DFT results

YCuOSe (P4/nmm) by r2SCAN meta-GGA => volume 16.4 Å³/atom
MgTiRhIn (F-43m) by DFT-LDA => bulk modulus 142 GPa
Ca<sub>3</sub>AlAsO<sub>3</sub> (P6<sub>3</sub>/mmc) by r²SCAN+D4 => lowest optical phonon at the zone centre (negative if imaginary) -199.9 cm⁻¹, mean electronic relative permittivity 5.427, long-wavelength refractive index (mean over directions) 2.330
BiSeCl (Cmc2<sub>1</sub>) by PET-MAD-S 1.6+D3(BJ) (machine-learned potential) => volume 29.5 Å³/atom
InAl<sub>3</sub>AsBi<sub>3</sub> (R3m) by PET-OMAD-S (machine-learned potential) => lowest optical phonon at the zone centre (negative if imaginary) 26.37 cm⁻¹
Sc<sub>2</sub>LaNi (P4mm) by r2SCAN meta-GGA => formation energy -0.10 eV/atom
CaZrCl6 (Fm-3m) by rev-vdW-DF2 (remark: without LO-TO splitting) => highest zone-center phonon 350 cm-1
Sr<sub>2</sub>Rh<sub>2</sub>GeSi (P4mm) by r2SCAN meta-GGA => resistivity times mean free path, ρλ (along c) 18.25 10⁻¹⁶ Ω m²
TiNbCr<sub>4</sub> (F-43m) by DFT-LDA => volume 12.9 Å³/atom
Pb2Zn2SeSTe2 (Pm), on the lattice of Pb2Sn2SeSTe2 by HSE06 hybrid DFT (remark: doubtful: a control may not isolate what it is meant to, or may not be quite as described) => lowest optical phonon at the zone centre (negative if imaginary) 29.69 cm⁻¹
K<sub>2</sub>V<sub>2</sub>Br<sub>5</sub>Cl (Amm2), on the lattice of Rb2V2Br5Cl by HSE06 hybrid DFT => lowest optical phonon at the zone centre (negative if imaginary) -34.87 cm⁻¹
CsRbCaBr<sub>4</sub> (I4mm) by rSCAN => volume 40.4 Å³/atom
BaMn<sub>2</sub>Sn<sub>2</sub> (I4/mmm) by r2SCAN meta-GGA (remark: without LO-TO splitting) => highest zone-center phonon 189 cm-1
Ga<sub>4</sub>AlP<sub>4</sub>Sb (Imm2) by MACE-MPA-0 (machine-learned potential) => formation energy -0.37 eV/atom
tetragonal PbSiS₄ (#82) by r2SCAN meta-GGA => elastic Debye temperature 187.4 K
SrGa<sub>2</sub>O<sub>4</sub> (Fd-3m), on the lattice of SrSc2O4 by HISS => theoretical smallest direct gap 4.012 eV
CsAlH4 (F-43m) by r2SCAN meta-GGA (remark: doubtful) => hole mass (harmonic mean over directions) 1.700 m_e
K2NiF4-type Ca<sub>2</sub>SiO<sub>4</sub>, -1% biaxial strain in the (100) plane by DFT (PBEsol) => volume 10.4 Å³/atom [experimental value: unstrained Ca2SiO4 (P21/c): volume = 12.36 Å³/atom (diffraction)]
Al4NP2As (P-4m2) by DFT (PBEsol) => elastic constant C33 117.6 GPa, elastic constant C44 58.95 GPa, Poisson's ratio (Hill average) 0.285, Vickers hardness (empirical estimate) 7.381 GPa, longitudinal speed of sound in a polycrystal 7.344 km/s, transverse speed of sound in a polycrystal 4.025 km/s
Nb<sub>2</sub>Co (I4/mcm), +1.5% biaxial strain in the (110) plane by r2SCAN meta-GGA => volume 15.6 Å³/atom
KLiO (I4/mmm) by DFT (PBEsol) => static dielectric constant 6.2
Zn<sub>4</sub>SSe<sub>3</sub> (Cm), -1.5% biaxial strain in the (001) plane, other dimensions held by DFT (PBEsol) (remark: without LO-TO splitting) => highest zone-center phonon 318 cm-1
BeZn<sub>4</sub>S<sub>4</sub>Se (R3m) by r²SCAN0 => theoretical band gap 4.07 eV
InB<sub>3</sub>N<sub>4</sub> (P-43m) by DFT (PBEsol) => bulk modulus 277 GPa